We ran hybrid DFT (HSE06) on a neutral O vacancy (3-fold site) in Ba2LaZrO6 (C2/m) (30-atom cell) and found that its density of states within about 0.4 eV of the Fermi level is 0.622 states/eV per atom. We ran DFT (PBEsol) on a thin film exposing the (11-20) face of MoRuGe (approximately 8 Å thick, indexed in the unit cell of the ordered structure) and found that its work function is 4.75 eV. We ran DFT (r2SCAN) on monoclinic K2MgZrSe2S2 (P2/m, #10) and found that its formation energy is -1.63 eV per atom. We ran DFT (PBEsol) on orthorhombic Ba3Pb5 (Cmcm, #63) and found that its volume is 35.4 Å³ per atom. In the lab, it shows a volume of 35.91 Å³/atom (diffraction). When orthorhombic Cu2In3GaTe8 (F222, #22) is calculated with DFT (r2SCAN), the density of states within about 0.4 eV of the Fermi level is 0.567 states/eV per atom and the energy of mixing from CuGa2Te4 and CuIn2Te4 in the P-42m structure is 4.898 meV/atom. We ran optB86b-vdW on trigonal GeGaSbSe (P3m1, #156) (remark: doubtful: it relaxed to a cell whose proportions differ from the given one's by over 8%) and found that its computed band gap is 0.24 eV. We ran evGW0@r²SCAN on Se substituting for S in Ca2SCl2 (R-3m) (1 in 7) and found that its computed widest gap near the Fermi level is 6.593 eV and its computed gap between filled and empty levels is 6.593 eV. We ran DFT (r2SCAN) on a neutral vacancy on the barium sublattice in tetragonal BaCu2Sb2 (P4/nmm, #129) (30 atoms per supercell) and found that its mean outward shift of the defect site's first shell of neighbours is -0.047 Å and its largest shift of a host atom is 0.145 Å.